Within MACE-MPA-0 (machine-learned potential), BaRh2GeAs (I4mm) (under biaxial strain of -1.5% in the (001) plane) is found to have a lowest optical phonon at the zone centre (negative if imaginary) of 68.47 cm⁻¹.
Experiment gives InSe (R3m) a thermal conductivity of 8.5 W/(m K) (γ, in the basal plane), a thermal conductivity of 8.5 W/(m K) (in the basal plane, 295 K, beam-offset time-domain thermoreflectance) and a thermal conductivity of 0.76 W/(m K) (γ, along c). γ-InSe (R3m) was studied in r2SCAN+D3(BJ), where its lowest optical phonon at the zone centre (negative if imaginary) equals 40.50 cm⁻¹, its mean lattice thermal conductivity at 300 K equals 8.787 W/(m K), its lattice thermal conductivity across the c axis at 300 K equals 12.37 W/(m K), its lattice thermal conductivity along the c axis at 300 K equals 1.622 W/(m K) and its mean lattice thermal conductivity at 300 K with a single isotope of each element equals 8.970 W/(m K).